Simulation summary

compound  symmetry  system  theory  remark  calculated VBM–CBM gap [eV]  observed
rhombohedral ZnSnO3 (zinc tin trioxide)  R32, rhombohedral  -  DFT-LDA  -  1.13  ZnSnO3 (R-3): band gap 3.7 eV (powder, optical absorption)
spinel ZnGa2O4  Fd-3m  +3.6% uniaxial strain along [111]  HSE06@PBE  -  4.01  -
rhombohedral Zn3InAlO6  R3m, rhombohedral  -  SCAN  -  0.65  -
orthorhombic SnGeSi2O8  Pmmm, orthorhombic  -  r2SCAN meta-GGA  -  2.50  -
Sc6InN7  R-3m  +4.5% biaxial strain in the (0001) plane, other dimensions held  DFT (PBEsol)  -  0.22  -
trigonal Mo2Se3Te  P3m1, trigonal  uniaxial strain ε = -0.75% along [0001]  GW (G₀W₀@PBE)  -  0.90  Mo2Se3Te (alloy, P63/mmc): optical gap 1.42 eV (1 layer, photoluminescence peak)
trigonal Cd2Zn2Se2TeS  P3m1, trigonal  -  r2SCAN meta-GGA  -  0.28  -
orthorhombic Ba2OI2  Cmmm, orthorhombic  uniaxial strain ε = +1% along [010]  HSE06@PBE  -  3.58  -
tetragonal Ta4MoWCo2  P4/mmm, tetragonal  +2.25% equibiaxial strain in (110)  DFT (PBEsol)  -  0.00  -
Ga3SbAs2  I-4m2  -  HSEsol  -  0.47  -
tetragonal MgAg2SiS4  I-4, tetragonal  +4.5% equibiaxial strain in (001)  DFT (PBEsol)  -  1.53  -
GaAl2Sb3  I-4m2  -  DFT-LDA  -  0.59  -
GaAl3O6  R-3  R-3 order with 12% unlike pairs  revTPSS  -  4.94  GaAl3O6 (alloy, R-3c): band gap 7.88 eV (film, XPS energy-loss onset)
2H-SiGe  -  -  PBE0  -  1.73  Si0.5Ge0.5 (alloy, amorphous): optical gap 1.43 eV (film, hydrogenated a-Si,Ge:H, about 50 at.% Ge, magnetron sputtered, Tauc plot)
tetragonal Li6CdO4  P42/nmc, tetragonal  -  LDA+U  -  2.65  -
trigonal NaPSeTe  P3m1, trigonal  -  DFT (PBEsol)  doubtful: the gap is so narrow that the bands may be crossed or inverted  0.13  -
hexagonal W5Ge3  P63/mcm, hexagonal  (10-10)-plane biaxial strain: +1%, cell clamped out of plane  DFT (PBE)  -  0.00  -
monoclinic W2Nb2S3Se5  Pm, monoclinic  -  PBE+D3(BJ)  -  0.00  -
monoclinic MgZn2O3  C2/m, monoclinic  [100] axis strained by +1.6%, remaining dimensions unchanged  mBJ  -  3.55  MgZn2O3 (alloy, P63mc): band gap 3.99 eV (film, optical transmission)
rhombohedral HgZnSe2  R3m, rhombohedral  -  HSE06 hybrid DFT  -  0.81  -
cubic Al4AsP3  P-43m, cubic  -  HSE06@PBE  -  2.00  -
tetradymite-type Sb2SeTe2  -  -1% equibiaxial strain in (0001)  HSE06 hybrid DFT  doubtful: the step to a band edge, which was taken from another method's bands, may not hold here  0.00  unstrained Sb2SeTe2 (R-3m): band gap 0.34 eV (296 K, optical transmission)
PtS2  P-3m1  -  optB88-vdW  doubtful: it relaxed to a cell whose proportions differ from the given one's by over 8%  0.50  band gap 0.95 eV (layer-type structure)
monoclinic WMo7N8  P2/m, monoclinic  +1% equibiaxial strain in (100)  DFT (PBE)  -  0.00  -
rhombohedral FeBO3 (iron(III) borate)  R-3c, rhombohedral  constrained to the ScBO3 lattice  AM05  -  0.00  -
monoclinic PdPt3SiGe3  Pm, monoclinic  -0.8% equibiaxial strain in (010)  PBE+rVV10L  -  0.00  -
trigonal Sc2Ge2Te5  P-3m1, trigonal  -0.75% equibiaxial strain in (0001)  rev-vdW-DF2  -  0.58  -
rhombohedral SnSi3  R3m, rhombohedral  -  PW91  -  0.16  -
příbramite (copper antimony diselenide)  -  +3% equibiaxial strain in (001)  revPBE  -  0.40  unstrained CuSbSe2 (Pnma): optical gap 1.05 eV
tetragonal LiCa2BiTi4O12  I4/mmm, tetragonal  under 4 GPa pressure  B3LYP  -  3.86  -
orthorhombic ScBN2  Pna21, orthorhombic  -  HSE06 hybrid DFT  -  3.05  -
trigonal KScMo2O8 (potassium scandium double molybdate)  P-3m1, trigonal  under 1.5 GPa pressure  WC  -  3.46  -